DFT results

In experiments on KPrS2 (R-3m), the volume is 27.77 Å³/atom (302 K, diffraction). At the SevenNet-0 (machine-learned potential) level, KPrS2 [R-3m] shows an atomic volume of 29 Å3/atom.
At the EAM (force field) level, TiAl3Cu12 [Fmm2] (remark: doubtful: it relaxed to a cell whose proportions differ from the given one's by over 8%) shows an atomic volume of 13 Å3/atom.
According to MS1, Zr2Ru3NiSi3 [Amm2] has an atomic volume of 15 Å3/atom.
According to MACE-MPA-0 (machine-learned potential), Zn6S5Se [R3] has an atomic volume of 21 Å3/atom.
At the r²SCAN+D3(BJ) level, WMoS3Se [Cm] shows an atomic volume of 19 Å3/atom.
At the r2SCAN level, Be4HfZr [C2/m] shows an atomic volume of 13 Å3/atom.
At the BLYP level, TiRuIr2O8 [Imm2] shows an atomic volume of 11 Å3/atom.
At the SevenNet-l3i5+D3(BJ) (machine-learned potential) level, Ca4Ag4Te4ICl3 [Cm] shows an atomic volume of 28 Å3/atom.
At the PET-OMat-S (machine-learned potential) level, TbTi2Ga4 [I4/mmm] shows an atomic volume of 18 Å3/atom.
According to PBEsol, Na3Cu3P2Se2S6 [P1] has an atomic volume of 21 Å3/atom.
At the r2SCAN level, Mg2RhAu [Fm-3m] shows an atomic volume of 16 Å3/atom.
According to PBEsol, BaAg2BSe4 [I-42m] has an atomic volume of 23 Å3/atom.
According to PBEsol, Hf4O5 [I4/m] has an atomic volume of 12 Å3/atom.
At the MACE-MPA-0 (machine-learned potential) level, Mn2ZnC [R3m] shows an atomic volume of 11 Å3/atom.
According to LDA, HfVO4 [I41md] has an atomic volume of 11 Å3/atom.
At the r2SCAN level, RbCdSbBr3Cl3 [P1] shows an atomic volume of 35 Å3/atom.
At the HISS level, Sc4AsTe2Se2 [C2/m] shows an atomic volume of 24 Å3/atom.
When Li5SbO5 (C2/m) is measured, the volume is 9.64 Å³/atom (diffraction). According to MACE-MPA-0 (machine-learned potential), Li5SbO5 [C2/m] has an atomic volume of 10 Å3/atom.
According to PET-MAD-S 1.6 (machine-learned potential), V3Ru [Cmcm] has an atomic volume of 13 Å3/atom.
According to PBEsol, Cs2LiAgBr3Cl [P4mm] has an atomic volume of 33 Å3/atom.
According to PBEsol, Y2Rh2Zn [Immm] has an atomic volume of 19 Å3/atom.
At the PBEsol level, W2Si3Ge [Amm2] shows an atomic volume of 14 Å3/atom.
According to r2SCAN, Ni2GaP [P21/c] has an atomic volume of 12 Å3/atom.
According to r2SCAN, KAlSe2 [C2/c] has an atomic volume of 30 Å3/atom.
According to HSE06, CsAsH [C2/m] has an atomic volume of 31 Å3/atom.
According to MACE-MPA-0 (machine-learned potential), CsRbNaAs [P63mc] has an atomic volume of 40 Å3/atom.
According to r2SCAN, RuCuPt3Al2 [I4mm] has an atomic volume of 14 Å3/atom.
At the MACE-MPA-0 (machine-learned potential) level, CsRb2TaS2Se2 [Fmm2] shows an atomic volume of 37 Å3/atom.
According to MACE-MPA-0 (machine-learned potential), Mn2Ni3Cu [P4/mmm] has an atomic volume of 12 Å3/atom.
According to PET-OMAD-S (machine-learned potential), RhPt8Pd2 [C2/m] has an atomic volume of 15 Å3/atom.
According to r2SCAN, Ca2Y4AlGaO2 [I4/mmm] has an atomic volume of 21 Å3/atom.
According to PET-OMat-S (machine-learned potential), CsCl-type CaPd [Pm-3m] has an atomic volume of 22 Å3/atom.